First-principles data

BEEF-vdW gives cubic Cs2LaO6Ru [#225] (remark: without LO-TO splitting) a top zone-centre optical mode of 685 1/cm.
MACE-MPA-0 (machine-learned potential) predicts that tetragonal Fe2Ga2Ir2NbZr [#115] (remark: without LO-TO splitting) has a top zone-centre optical mode of 212 1/cm.
HSE06 predicts that orthorhombic GaLaNiSi [#63] (remark: without LO-TO splitting) has a top zone-centre optical mode of 326 1/cm.
PBEsol predicts that orthorhombic Mo3Nb3W2 [#71] (remark: without LO-TO splitting) has a top zone-centre optical mode of 265 1/cm.
EAM (force field) predicts that Fe2Pt7 [P-62m] (remark: without LO-TO splitting) has a top zone-centre optical mode of 213 1/cm.
Experiment gives SiO2 (P41212) a highest zone-centre phonon of 1196 cm⁻¹ (powder, infrared spectroscopy). PET-OMat-S (machine-learned potential) predicts that low cristobalite (silica) (remark: without LO-TO splitting) has a top zone-centre optical mode of 1176 1/cm.
EAM (force field) predicts that orthorhombic Co4Cu3Ni [#71] (remark: without LO-TO splitting) has a top zone-centre optical mode of 305 1/cm.
PET-MAD-S 1.6 (machine-learned potential) predicts that orthorhombic Hg2PbSe6Zn3 [#25] (remark: without LO-TO splitting) has a top zone-centre optical mode of 219 1/cm.
rVV10 predicts that triclinic C5H5NSe3 [#2] (cell parameters taken from C5H5NTe3) (remark: without LO-TO splitting) has a top zone-centre optical mode of 3080 1/cm.
SevenNet-0+D3(BJ) (machine-learned potential) gives Ca2HgO3 [P-3m1] (remark: without LO-TO splitting) a top zone-centre optical mode of 454 1/cm.
SevenNet-l3i5 (machine-learned potential) predicts that trigonal CoMgO6Zn4 [#143] (remark: without LO-TO splitting) has a top zone-centre optical mode of 502 1/cm.
PBEsol predicts that cubic NiSc [#221] (remark: without LO-TO splitting) has a top zone-centre optical mode of 199 1/cm.